Calculated properties

According to PBE+D3(BJ), ordered InSe0.5S0.5 (Cm) has a calculated max. energy gap near EF of 0.512 eV and a calculated HOMO-LUMO energy gap ΔEHL of 0.512 eV.
At the r2SCAN meta-GGA level, a neutral Zn antisite on the Ge site (ZnGe) in chalcopyrite zinc germanium diphosphide (cell size N_atoms = 32) shows a calculated max. energy gap near EF of 1.225 eV and a calculated HOMO-LUMO energy gap ΔEHL of 0.000 eV. When undoped ZnGeP2 (I-42d) is measured, the band gap is 2.0 eV (single crystal, absorption edge and electroreflectance).
According to rSCAN, YSc2AlN4 (P2/m) has a calculated max. energy gap near EF of 0.657 eV and a calculated HOMO-LUMO energy gap ΔEHL of 0.657 eV.
According to HSE06 hybrid DFT, a N dopant on a P site (NP) (next to 4 Ga) in InGa2P2As (P3m1) (substitution level 1/8) has a calculated max. energy gap near EF of 0.502 eV and a calculated HOMO-LUMO energy gap ΔEHL of 0.502 eV.
According to HSE06@PBE, In2GaP3 (Imm2) has a calculated max. energy gap near EF of 1.530 eV and a calculated HOMO-LUMO energy gap ΔEHL of 1.530 eV.
At the HSE06 hybrid DFT level, a neutral Mo antisite on the S site (MoS) in WMoSTe3 (P3m1) (cell size N_atoms = 24) shows a calculated max. energy gap near EF of 0.239 eV and a calculated HOMO-LUMO energy gap ΔEHL of 0.000 eV.
According to DFT-LDA, Cd substituting for Al in LaYAl2O6 (R32) (1 in 8) has a calculated max. energy gap near EF of 4.526 eV and a calculated HOMO-LUMO energy gap ΔEHL of 0.000 eV.
At the HSE06 hybrid DFT level, Cd substituting for Ga in β-GaS (P63/mmc) (under -2.25% of biaxial strain in the (0001) plane, 1 in 16) shows a calculated max. energy gap near EF of 1.889 eV, a calculated HOMO-LUMO energy gap ΔEHL of 0.000 eV, a cell spin magnetic moment of 0.986 μ_B and a highest spin moment of any atom of 0.123 μ_B. In the lab, undoped GaS (P63/mmc) shows a band gap of 2.5 eV.
At the PBE0@PBE level, a neutral O vacancy (VO) in α-cristobalite silicon(IV) oxide (cell size N_atoms = 24) shows a calculated max. energy gap near EF of 7.912 eV and a calculated HOMO-LUMO energy gap ΔEHL of 7.912 eV. Experiment gives undoped SiO2 (amorphous, fused silica) a band gap of 9.0 eV (298 K).
According to HSE06@PBE, ZrO2 (Pca21) has a calculated max. energy gap near EF of 5.887 eV and a calculated HOMO-LUMO energy gap ΔEHL of 5.887 eV. In experiments on ZrO2 (phase not stated), the band gap is 5.8 eV (gate oxide).
According to r2SCAN+D4, a neutral S-on-Se antisite (next to 3 Cd and 1 Zn) in CdZn5S3Se3 (P3m1) (36-atom cell) has a calculated max. energy gap near EF of 1.577 eV and a calculated HOMO-LUMO energy gap ΔEHL of 1.577 eV.
At the HSE06@PBE level, LaYTa2O8 (C2) shows a calculated max. energy gap near EF of 5.861 eV and a calculated HOMO-LUMO energy gap ΔEHL of 5.861 eV.
At the DFT (PBE) level, Ga2AlN3 (P3m1) shows a calculated max. energy gap near EF of 2.149 eV and a calculated HOMO-LUMO energy gap ΔEHL of 2.149 eV. When Ga2AlN3 (alloy, P63mc) is measured, the band gap is 4.09 eV (film, photoluminescence peak).
According to rev-vdW-DF2, MoSeTe (P-6m2) has a calculated max. energy gap near EF of 0.301 eV and a calculated HOMO-LUMO energy gap ΔEHL of 0.301 eV.
According to DFT (PBEsol), MgCdSSe (Pmm2) has a calculated max. energy gap near EF of 1.582 eV and a calculated HOMO-LUMO energy gap ΔEHL of 1.582 eV.
According to r2SCAN+rVV10, a neutral S interstitial in Sn2S3Se (P3m1) (36-atom cell) has a calculated max. energy gap near EF of 0.496 eV and a calculated HOMO-LUMO energy gap ΔEHL of 0.496 eV.
At the PBE+D3(BJ) level, a Pb dopant on an Al site (PbAl) (site 2 of 2) in InGaAl2O6 (R3) (substitution level 1/8) shows a calculated max. energy gap near EF of 1.393 eV and a calculated HOMO-LUMO energy gap ΔEHL of 0.000 eV.
According to DFT (PBE), a Ga dopant on a Hg site (GaHg) in Cd2HgS3 (P3m1) (substitution level 1/4) has a calculated max. energy gap near EF of 0.481 eV and a calculated HOMO-LUMO energy gap ΔEHL of 0.000 eV.
According to r2SCAN meta-GGA, a Sb dopant on a Si site (SbSi) in Hf2SnSiO8 (I-4m2) (substitution level 1/4) has a calculated max. energy gap near EF of 2.862 eV and a calculated HOMO-LUMO energy gap ΔEHL of 0.000 eV.
According to HSE06 hybrid DFT, a neutral Sn antisite on the C site (SnC) (site 1 of 3) in SnC (tin monocarbide) (P63mc) (cell size N_atoms = 48) has a calculated max. energy gap near EF of 0.294 eV and a calculated HOMO-LUMO energy gap ΔEHL of 0.294 eV.
At the DFT-LDA level, a Hg dopant on an In site (HgIn) in ZnInAlS4 (I-4) (substitution level 1/5) (remark: doubtful: the moment doesn't fit the electron count, so bands are partly filled on this k-mesh) shows a calculated max. energy gap near EF of 1.982 eV and a calculated HOMO-LUMO energy gap ΔEHL of 0.000 eV.
At the DFT (PBEsol) level, a neutral Y vacancy (VY) in InYAl2N4 (P-42m) (cell size N_atoms = 32) shows a calculated max. energy gap near EF of 0.658 eV and a calculated HOMO-LUMO energy gap ΔEHL of 0.244 eV.
At the PBE+D3(BJ) level, In3Al2P4Sb (P1) shows a calculated max. energy gap near EF of 0.430 eV and a calculated HOMO-LUMO energy gap ΔEHL of 0.430 eV.
According to r2SCAN meta-GGA, a neutral N interstitial in AlB2N3 (Cmc21) (48-atom cell) has a calculated max. energy gap near EF of 3.100 eV and a calculated HOMO-LUMO energy gap ΔEHL of 1.475 eV.
At the HSE06 hybrid DFT level, ordered Sn0.125Si0.875C (P3m1) shows a calculated max. energy gap near EF of 1.724 eV and a calculated HOMO-LUMO energy gap ΔEHL of 1.724 eV.
According to PBE0, Mg4ZrTiO8 (C2/m) has a calculated max. energy gap near EF of 5.378 eV and a calculated HOMO-LUMO energy gap ΔEHL of 5.378 eV.
At the HSE06+D3(BJ) level, a Cd dopant on a Zn site (CdZn) (next to 4 Se) in MgZn3S2Se2 (P3m1) (substitution level 1/12) shows a calculated max. energy gap near EF of 2.557 eV and a calculated HOMO-LUMO energy gap ΔEHL of 2.557 eV.
According to DFT (PBEsol), an Al dopant on a Mg site (AlMg) (next to 1 Se and 3 Te) in Mg3SeTe2 (Imm2) (substitution level 1/15) has a calculated max. energy gap near EF of 1.917 eV and a calculated HOMO-LUMO energy gap ΔEHL of 0.000 eV.
According to PBE0+D3(BJ), a neutral Y vacancy (VY) in YSc2InN4 (R3m) (cell size N_atoms = 32) (remark: doubtful: the moment doesn't fit the electron count, so bands are partly filled on this k-mesh) has a calculated max. energy gap near EF of 1.462 eV, a calculated HOMO-LUMO energy gap ΔEHL of 0.000 eV, a cell spin magnetic moment of 1.75 μ_B and a highest spin moment of any atom of 0.415 μ_B.
At the HSE06 hybrid DFT level, a Pb dopant on a Ga site (PbGa) (site 1 of 5) in Ga5InN6 (P3m1) (substitution level 1/15) shows a calculated max. energy gap near EF of 0.541 eV and a calculated HOMO-LUMO energy gap ΔEHL of 0.000 eV.
According to HSE03, TiSiC2 (P63mc) has a calculated max. energy gap near EF of 1.458 eV and a calculated HOMO-LUMO energy gap ΔEHL of 1.458 eV.
According to HSE06 hybrid DFT, a neutral Sc vacancy (VSc) in Sc2MgO4 (Fd-3m) (cell size N_atoms = 28) has a calculated max. energy gap near EF of 3.888 eV, a cell spin magnetic moment of 3 μ_B and a highest spin moment of any atom of 0.504 μ_B.